Calculated properties

Formula; Symmetry; Case; Method; Remark; Result; expt.
La2CoIn8; P4/mmm; -; DFT-PBEsol; -; formation enthalpy -0.40 eV per atom; -
ScInGa2O6; P3m1; +1% biaxial strain in the (0001) plane; WC; -; effective mass of electrons 0.23 m_e; -
Au5 Cu1 Sn6; P-3m1; -; WC; -; average DOS within approximately ±0.4 eV of the Fermi level 0.325 states/eV per atom; -
P1 Pb1 S1 Y1; P4/mmm; -4.5% (001) biaxial strain, out-of-plane dimension fixed; MACE-MPA-0 (machine-learned potential); -; min. optical phonon freq. at Γ (imag. as negative) 51.71 cm⁻¹; -
fluorite-type PtSn2; -; -; PET-OMat-S (machine-learned potential); -; "Hill-averaged shear modulus GH 4.79 GPa; E_VRH 14.12 GPa; second-order elastic constant C11 115.7 GPa; second-order elastic constant C12 80.66 GPa; second-order elastic constant C44 1.17 GPa"; -
beta-quartz silica; -; -; PBE+D3(BJ); -; theoretical min. direct gap 5.780 eV; SiO2 (P42/mnm): optical gap 8.75 eV (single crystal, 290 K, optical absorption threshold)
cadmium metasilicate; C2/m; (100) in-plane biaxial strain of -1.5%; DFT-PBE; -; mean in-plane stress σ∥ (positive = tensile) -3.702 GPa; -
S4 Se1 Sn2 Te3 W2; -; 2D sheet; DFT (LDA); doubtful; work function φ 5.52 eV; -
wurtzite zinc selenide; P63mc; -; DFT-PBEsol; -; min. optical phonon freq. at Γ (imag. as negative) 53.09 cm⁻¹; -
SmTiO2S; P4/mmm; -; DFT-PBE; -; "volumetric mass density 5.723 g/cc; average nearest-neighbor distance ⟨dNN⟩ 2.234 Å; unit-cell edge length a 3.962 Å; c-axis lattice parameter 4.849 Å; mean Sm-site bond distance (CN = 12) 3.021 Å"; -
Cs2 F1 H1; R-3m; ε_[0001] = +1.2%, uniaxial; PET-OMAD-S+D3(BJ) (machine-learned potential); -; min. optical phonon freq. at Γ (imag. as negative) 45.42 cm⁻¹; -
Cr3Se4; -; sheet; PW91; -; "average DOS within approximately ±0.2 eV of the Fermi level 0.473 states/eV per atom; degree of spin polarisation around EF 93.58 %; maximum local spin moment 3.345 μ_B"; -